zinc-blende SiGe [F4̄3m]; r2SCAN; atomic volume: 21 A^3/atom
KCuNbN₂ [P4̄m2]; LDA; calculated energy band gap: 0.0 eV
HfWSi [Ima2]; PET-OMAD-S (machine-learned potential); formation energy: -0.5 eV atom⁻¹
Si3Ge2Sn [P3m1], +1.2% biaxial strain in the (0001) plane; PET-OMat-S (machine-learned potential); lowest Γ-point phonon frequency excluding acoustic modes (imaginary reported as negative): 53.34 cm-1
cubic strontium chloride; GW (G0W0 from LDA); calculated energy band gap: 7.7 eV [experiment: band gap = 7.5 eV (Cl K and L2)]
SrZrTe3 [P63/mmc], on the lattice of BaZrTe3; PBE; mean nearest-neighbour distance: 3.108 Å; avg. NN distance at the Sr site (12 neighbors): 3.915 Å
alumina [P3₁21]; GLLB-SC (remark: doubtful); directionally averaged hole effective mass (harmonic mean): 5.964 m0
ScGaAlN3 [I4mm], -3% biaxial strain in the (001) plane; GW (G0W0 from PBE); calculated smallest direct gap: 1.757 eV